Li$_4$HfPtO$_6$ in C2 was studied in r2SCAN, where its density equals 7.200 g/cm³, its mean distance to the nearest neighbour equals 2.062 Å, its lattice constant a equals 5.176 Å, its lattice constant b equals 9.014 Å, its lattice constant c equals 5.189 Å and its β of the conventional cell equals 108.6 °.
Within r2SCAN, ScRuNiIn in F-43m is found to have a density of 8.425 g/cm³, a mean distance to the nearest neighbour of 2.735 Å, a lattice constant a of 6.316 Å and a mean distance from the Ru site to its 8 nearest neighbours of 2.735 Å.
Experiment gives HgS (alpha, P3121) a density of 8.1 g/cm³ (298 K). HgS in R3m was studied in r2SCAN, where its density equals 7.412 g/cm³, its mean distance to the nearest neighbour equals 2.566 Å, its lattice constant a equals 4.194 Å, its lattice constant c equals 30.80 Å and its mean distance from the Hg site to its 4 nearest neighbours equals 2.568 Å.
When CaAl2O4 (P21/c) is measured, the density is 2.98 g/cm³ (printed as relative density). CaAl$_2$O$_4$ in Fd-3m was studied in r2SCAN, where its density equals 3.486 g/cm³, its mean distance to the nearest neighbour equals 1.979 Å, its lattice constant a equals 8.445 Å and its mean distance from the Al site to its 6 nearest neighbours equals 1.954 Å.
Within r2SCAN, SrMgRh$_2$Ge$_2$ in P-3m1 is found to have a density of 6.587 g/cm³, a mean distance to the nearest neighbour of 2.645 Å, a lattice constant a of 4.292 Å, a lattice constant c of 7.316 Å and a mean distance from the Sr site to its 14 nearest neighbours of 3.493 Å.
Re$_3$Al$_2$Si$_4$ in C2 was studied in r2SCAN, where its density equals 10.07 g/cm³, its mean distance to the nearest neighbour equals 2.527 Å, its lattice constant a equals 4.549 Å, its lattice constant b equals 7.914 Å, its lattice constant c equals 6.649 Å and its β of the conventional cell equals 92.47 °.
Within HSE06, HgV2O6 in Amm2 is found to have a density of 4.153 g/cm³, a mean distance to the nearest neighbour of 1.771 Å, a lattice constant a of 5.173 Å, a lattice constant b of 5.989 Å, a lattice constant c of 10.28 Å and a mean distance from the Hg site to its 5 nearest neighbours of 2.294 Å.
Cd$_2$SiO$_4$ in I4/mmm was studied in r2SCAN, where its density equals 7.205 g/cm³, its mean distance to the nearest neighbour equals 1.926 Å, its lattice constant a equals 3.519 Å, its lattice constant c equals 11.80 Å and its mean distance from the Cd site to its 9 nearest neighbours equals 2.475 Å.
Within r2SCAN, half-Heusler ScAuSn in F-43m (-1% uniaxial strain along [001]) is found to have a density of 8.873 g/cm³, a mean distance to the nearest neighbour of 2.799 Å, a shortest distance from Au to its first shell of neighbours of 2.799 Å, a longest distance from Au to its first shell of neighbours of 2.799 Å and a mean transverse strain of 0.336 %.
MnNbPt$_2$ in P4/mmm was studied in r2SCAN, where its density equals 14.67 g/cm³, its mean distance to the nearest neighbour equals 2.771 Å, its lattice constant a equals 3.918 Å, its lattice constant c equals 3.966 Å and its mean distance from the Mn site to its 12 nearest neighbours equals 2.782 Å.
Within rVV10, SbS2 in C2 is found to have a density of 4.181 g/cm³, a mean distance to the nearest neighbour of 2.381 Å, a lattice constant a of 15.68 Å, a lattice constant b of 3.994 Å, a lattice constant c of 11.65 Å and a β of the conventional cell of 125.9 °.
Within r2SCAN, K$_2$TeBr$_3$Cl$_3$ in Cm is found to have a density of 3.158 g/cm³, a mean distance to the nearest neighbour of 2.754 Å, a lattice constant b of 10.69 Å, a lattice constant c of 7.368 Å, a β of the conventional cell of 134.6 ° and a mean distance from the K site to its 12 nearest neighbours of 3.736 Å.
SnSi5C6 in P1 was studied in PBEsol, where its density equals 3.960 g/cm³, its mean distance to the nearest neighbour equals 1.771 Å, its lattice constant a equals 5.501 Å, its lattice constant b equals 5.543 Å, its lattice constant c equals 5.601 Å and its mean distance from Si to its 2 nearest neighbours equals 1.921 Å.
When HfN (fcc, Fm-3m) is measured, the density is 13.94 g/cm³. Within r2SCAN, HfN in P6$_3$/mmc is found to have a density of 13.76 g/cm³, a mean distance to the nearest neighbour of 2.266 Å, a lattice constant a of 3.143 Å, a lattice constant c of 5.431 Å and a mean distance from Hf to its 6 nearest neighbours of 2.266 Å.
Within r2SCAN, Y$_2$NiPtC in P4/mmm is found to have a density of 8.344 g/cm³, a mean distance to the nearest neighbour of 2.322 Å, a lattice constant a of 4.955 Å, a lattice constant c of 3.596 Å and a mean distance from the Pt site to its 8 nearest neighbours of 3.061 Å.
BaMgSn in P4/nmm was studied in r2SCAN, where its density equals 4.679 g/cm³, its mean distance to the nearest neighbour equals 3.214 Å, its lattice constant a equals 4.934 Å, its lattice constant c equals 8.173 Å and its mean distance from the Mg site to its 4 nearest neighbours equals 3.009 Å.
YH2S2Cl in P21/m was studied in r2SCAN, where its density equals 2.773 g/cm³, its mean distance to the nearest neighbour equals 1.820 Å, its lattice constant a equals 7.551 Å, its lattice constant b equals 3.885 Å, its lattice constant c equals 8.008 Å and its β of the conventional cell equals 103.9 °.
Experiment gives ZrB2 (P6/mmm) a density of 6.11 g/cm³ and a = 3.17 Å (AlB2 type). AlB2-type ZrB$_2$ was studied in r2SCAN, where its density equals 6.073 g/cm³, its mean distance to the nearest neighbour equals 2.069 Å, its lattice constant a equals 3.167 Å, its lattice constant c equals 3.553 Å and its mean distance from Zr to its 12 nearest neighbours equals 2.549 Å.
In experiments on LiPr2O3H (Immm), a = 3.51, b = 3.707, c = 12.727 Å (298 K, neutron powder diffraction, on the paper's own axes). Within PBEsol, LiPr$_2$O$_3$H in Immm is found to have a density of 7.228 g/cm³, a mean distance to the nearest neighbour of 2.034 Å, a lattice constant a of 3.424 Å, a lattice constant b of 3.659 Å, a lattice constant c of 12.39 Å and a mean distance from the Pr site to its 9 nearest neighbours of 2.482 Å.
Measurements on MgTi2O5 (Cmcm) find a density of 3.66 g/cm³ (theoretical full density) and a = 3.745, b = 9.749, c = 9.991 Å (powder XRD, on the paper's own axes). karrooite (MgTi$_2$O$_5$) was studied in r2SCAN, where its density equals 3.659 g/cm³, its mean distance to the nearest neighbour equals 1.886 Å, its lattice constant a equals 3.729 Å, its lattice constant b equals 9.725 Å, its lattice constant c equals 10.01 Å and its mean distance from the Ti site to its 6 nearest neighbours equals 1.976 Å.
Cs2TlInBr4 in P2/m was studied in r2SCAN, where its density equals 4.413 g/cm³, its mean distance to the nearest neighbour equals 3.436 Å, its lattice constant a equals 8.516 Å, its lattice constant b equals 4.950 Å, its lattice constant c equals 8.572 Å and its β of the conventional cell equals 109.6 °.
Within HSE06, AlGa₂InSe₆ in Cm is found to have a density of 5.279 g/cm³, a mean distance to the nearest neighbour of 2.461 Å, a lattice constant a of 16.80 Å, a lattice constant b of 3.870 Å, a lattice constant c of 7.462 Å and a β of the conventional cell of 101.8 °.
Within r2SCAN, La$_2$ZnNiSb$_2$ in P-6m2 is found to have a density of 7.148 g/cm³, a mean distance to the nearest neighbour of 2.795 Å, a lattice constant a of 4.416 Å, a lattice constant c of 8.876 Å and a mean distance from the Zn site to its 3 nearest neighbours of 2.550 Å.
InGa3Al4Sb8 in R3m was studied in r2SCAN, where its density equals 4.877 g/cm³, its mean distance to the nearest neighbour equals 2.673 Å, its lattice constant a equals 4.391 Å, its lattice constant c equals 86.02 Å and its mean distance from the Sb site to its 4 nearest neighbours equals 2.689 Å.
BaAu in P6$_3$/mmc was studied in r2SCAN, where its density equals 7.970 g/cm³, its mean distance to the nearest neighbour equals 3.089 Å, its lattice constant a equals 5.383 Å, its lattice constant c equals 5.550 Å and its mean distance from the Au site to its 2 nearest neighbours equals 2.775 Å.
Na6OTe2 in Fm-3m was studied in HSE06, where its density equals 3.020 g/cm³, its mean distance to the nearest neighbour equals 2.462 Å, its lattice constant a equals 9.654 Å and its mean distance from the Na site to its first shell of neighbours equals 2.188 Å.
Within r2SCAN, Mn$_3$ZnO$_4$ in P-43m (remark: not the ground state) is found to have a density of 4.690 g/cm³, a mean distance to the nearest neighbour of 2.012 Å, a lattice constant a of 4.705 Å, a mean distance from Zn to its 4 nearest neighbours of 1.987 Å and a mean distance from Mn to its 4 nearest neighbours of 2.055 Å.
Cd7S3Te4 in Imm2 was studied in r2SCAN, where its density equals 5.398 g/cm³, its mean distance to the nearest neighbour equals 2.666 Å, its lattice constant a equals 4.426 Å, its lattice constant b equals 31.27 Å, its lattice constant c equals 6.193 Å and its mean distance from the Cd site to its 4 nearest neighbours equals 2.717 Å.
GaPO$_2$Se$_2$ in P1 was studied in r2SCAN, where its density equals 3.772 g/cm³, its mean distance to the nearest neighbour equals 1.819 Å, its lattice constant a equals 5.081 Å, its lattice constant b equals 5.557 Å, its lattice constant c equals 5.673 Å and its mean distance from the O site to its 2 nearest neighbours equals 1.708 Å.
Hf$_2$VCN$_2$ in Cm was studied in PBEsol, where its density equals 11.27 g/cm³, its mean distance to the nearest neighbour equals 2.142 Å, its lattice constant a equals 7.629 Å, its lattice constant b equals 3.027 Å, its lattice constant c equals 5.901 Å and its β of the conventional cell equals 104.3 °.
Within r2SCAN, Mn$_4$Pd$_3$Cu in P4/mmm (remark: not the ground state) is found to have a density of 8.555 g/cm³, a mean distance to the nearest neighbour of 2.660 Å, a lattice constant a of 2.998 Å, a lattice constant c of 13.01 Å and a mean distance from the Cu site to its 8 nearest neighbours of 2.604 Å.
LaAlGe in P6/mmm was studied in r2SCAN, where its density equals 5.366 g/cm³, its mean distance to the nearest neighbour equals 2.805 Å, its lattice constant a equals 4.423 Å, its lattice constant c equals 8.713 Å and its mean distance from the Al site to its 3 nearest neighbours equals 2.554 Å.